Experiment gives InS (orthorhombic, Pnnm) a band gap of 2.11 eV (single crystal, 10 K, optical absorption).
Q: What does HSE03 give for InS (space group C2/m)?
A: The calculated band gap Eg is 1.3 eV.

When bulk Sc2O3 (cubic, Ia-3) is measured, the band gap is 6.0 eV.
Q: What does DFT-r2SCAN give for the (10-11) surface of Sc2O3 (space group P-3m1) (10.3 Å film)?
A: The calculated band gap Eg is 1.8 eV.

Task: estimate the PBEsol+D3(BJ)-ATM result for the (11-20) surface of GaAl4PAs4 (space group R3m) (4.0 Å film).
Answer: calculated band gap Eg 1.7 eV

Task: estimate the DFT-PBEsol result for NiTeSe(11-20) (space group P3m1) (3.7 Å film) (remark: doubtful: the gap is so narrow that the bands may be crossed or inverted).
Answer: calculated band gap Eg 0.0 eV

In the lab, Ga0.5In0.5As (alloy, F-43m) shows a band gap of 0.72 eV (polycrystal, 300 K, direct, n = 5e16 to 2.5e18 cm-3, photoconductivity).
Task: estimate the HSE03 result for CuPt-ordered InGaAs2(11-20) (10.4 Å film).
Answer: calculated band gap Eg 1.2 eV

Q: What does DFT-PBEsol give for CoCu3 (space group Cmcm)?
A: The calculated band gap Eg is 0.0 eV.

As measured, bulk GaN (P63mc) has a band gap of 3.34 eV.
Q: What does HSE06@PBE give for wurtzite GaN(10-10) (5.5 Å film)?
A: The calculated band gap Eg is 3.1 eV.

Q: What does r²SCAN+D3(BJ) give for a sheet of SbBiSeTe2 (space group R3m) (3 layers)?
A: The calculated band gap Eg is 0.4 eV.